First-principles data

As measured, CaSnO3 (R-3) has a volume of 13.29 Å³/atom (diffraction). At the DFT (LDA) level, CaSnO3 in R-3 shows an atomic volume of 13.0 A^3/atom. At the PET-OMat-S (machine-learned potential) level, HfSn2Ta5 in P-4m2 shows an atomic volume of 19.2 A^3/atom. When unstrained WS2 (P63/mmc) is measured, the volume is 17.68 Å³/atom (diffraction). According to vdW-DF3-opt2, 2H-WS2 in P63/mmc (+0.75% biaxial strain in the (0001) plane) has an atomic volume of 18.1 A^3/atom. According to DFT-r2SCAN, Hg4Mg2SeTe5 in Cm has an atomic volume of 33.7 A^3/atom. At the PET-MAD-S 1.6 (machine-learned potential) level, HfS2 in Pbca shows an atomic volume of 19.5 A^3/atom. When CdSe (P63mc) is measured, the volume is 28.05 Å³/atom (diffraction). At the SCAN level, CdSe in Fm-3m shows an atomic volume of 22.8 A^3/atom. At the DFT-PBEsol level, Ta2Si in I4/mcm (-1.2% biaxial strain in the (110) plane) shows an atomic volume of 15.6 A^3/atom. At the DFT-PBEsol level, MgCd3Rh4Ge2 in Cm shows an atomic volume of 17.1 A^3/atom. According to DFT-PBEsol, C2SiZr in P3m1 (at 2.5 GPa) has an atomic volume of 13.0 A^3/atom. According to DFT-HSE06, AgC2Cs in P4/mmm has an atomic volume of 31.2 A^3/atom. According to DFT-PBEsol, Al2In4N5P in P3m1 has an atomic volume of 15.3 A^3/atom. At the Tersoff (force field) level, GeSi3 in P3m1 (-2.4% biaxial strain in the (0001) plane) shows an atomic volume of 19.9 A^3/atom.